* SnSi<sub>2</sub>C<sub>3</sub> (P3m1): PBE elastic constant C13 59.42 GPa, elastic constant C33 431.6 GPa, elastic constant C44 110.4 GPa
* B2NP (P-6m2): LDA elastic constant C13 4.51 GPa, elastic constant C33 33.42 GPa, elastic constant C44 12.01 GPa
* Sc<sub>2</sub>LaAlO<sub>6</sub> (R3): PBE elastic constant C13 93.28 GPa, elastic constant C33 228.8 GPa, elastic constant C44 54.87 GPa, Poisson's ratio (Hill average) 0.318, longitudinal speed of sound in a polycrystal 7.080 km/s, transverse speed of sound in a polycrystal 3.661 km/s
* FeMn<sub>2</sub>Ni (P4/mmm): LDA elastic constant C13 230.6 GPa, elastic constant C33 502.6 GPa, elastic constant C44 233.3 GPa, Poisson's ratio (Hill average) 0.267, longitudinal speed of sound in a polycrystal 7.704 km/s, transverse speed of sound in a polycrystal 4.347 km/s
* PbGeO<sub>2</sub> (P4mm): LDA elastic constant C13 21.65 GPa, elastic constant C33 56.14 GPa, elastic constant C44 28.23 GPa, Poisson's ratio (Hill average) 0.278
* WCoAl<sub>2</sub> (P4/mmm): PBEsol elastic constant C13 167.8 GPa, elastic constant C33 217.9 GPa, elastic constant C44 120.5 GPa, Poisson's ratio (Hill average) 0.319, longitudinal speed of sound in a polycrystal 5.733 km/s, transverse speed of sound in a polycrystal 2.958 km/s
* PbBi<sub>2</sub>TiO<sub>6</sub> (R3): r2SCAN elastic constant C13 56.86 GPa, elastic constant C33 68.64 GPa, elastic constant C44 20.35 GPa, Poisson's ratio (Hill average) 0.432, longitudinal speed of sound in a polycrystal 3.425 km/s, transverse speed of sound in a polycrystal 1.186 km/s
* ScAlO<sub>3</sub> (R3c): PBE elastic constant C13 89.44 GPa, elastic constant C33 245.6 GPa, elastic constant C44 96.07 GPa, Poisson's ratio (Hill average) 0.267, longitudinal speed of sound in a polycrystal 8.832 km/s, transverse speed of sound in a polycrystal 4.982 km/s [expt.: ScAlO3 (perovskite, Pnma): longitudinal speed of sound = 10.08 km/s (isotropic aggregate), transverse speed of sound = 5.72 km/s (isotropic aggregate value)]
* wurtzite CdTe: PBEsol elastic constant C13 28.18 GPa, elastic constant C33 72.26 GPa, elastic constant C44 11.82 GPa, Poisson's ratio (Hill average) 0.349, longitudinal speed of sound in a polycrystal 3.214 km/s, transverse speed of sound in a polycrystal 1.548 km/s [expt.: CdTe (F-43m): Poisson's ratio = 0.4; CdTe (zincblende, F-43m): longitudinal speed of sound = 3.4 km/s (300 K), transverse speed of sound = 1.7 km/s (300 K)]
* NbAlC<sub>2</sub> (P4/mmm): PBEsol elastic constant C13 142.1 GPa, elastic constant C33 433.5 GPa, elastic constant C44 147.8 GPa, Poisson's ratio (Hill average) 0.244, longitudinal speed of sound in a polycrystal 9.052 km/s, transverse speed of sound in a polycrystal 5.264 km/s
* Mg2Zn3Se2Te3 (R3m): PBE elastic constant C13 25.69 GPa, elastic constant C33 79.83 GPa, elastic constant C44 16.36 GPa, Poisson's ratio (Hill average) 0.307, longitudinal speed of sound in a polycrystal 3.874 km/s, transverse speed of sound in a polycrystal 2.046 km/s
* wurtzite BP: PBE elastic constant C13 23.61 GPa, elastic constant C33 449.6 GPa, elastic constant C44 134.1 GPa, Poisson's ratio (Hill average) 0.125, Vickers hardness (empirical estimate) 24.50 GPa, longitudinal speed of sound in a polycrystal 11.33 km/s [expt.: BP (F-43m): Poisson's ratio = 0.19, Vickers hardness = 29 GPa (polycrystal, load 4 N, Vickers)]
* YScGaN<sub>3</sub> (P3m1): PBE elastic constant C13 86.94 GPa, elastic constant C33 357.8 GPa, elastic constant C44 68.10 GPa, Poisson's ratio (Hill average) 0.339, longitudinal speed of sound in a polycrystal 6.834 km/s, transverse speed of sound in a polycrystal 3.375 km/s
* LuYO<sub>3</sub> (P3m1): PBEsol elastic constant C13 106.1 GPa, elastic constant C33 192.1 GPa, elastic constant C44 91.63 GPa, Poisson's ratio (Hill average) 0.358, longitudinal speed of sound in a polycrystal 5.269 km/s, transverse speed of sound in a polycrystal 2.479 km/s
* CuAu-type InGaAs<sub>2</sub>: PBE+D3 (remark: doubtful) elastic constant C13 43.50 GPa, elastic constant C33 87.18 GPa, elastic constant C44 40.23 GPa
* Ag<sub>3</sub>In (P-6m2): r2SCAN elastic constant C13 67.49 GPa, elastic constant C33 135.8 GPa, elastic constant C44 27.55 GPa, Poisson's ratio (Hill average) 0.377, longitudinal speed of sound in a polycrystal 3.445 km/s, transverse speed of sound in a polycrystal 1.530 km/s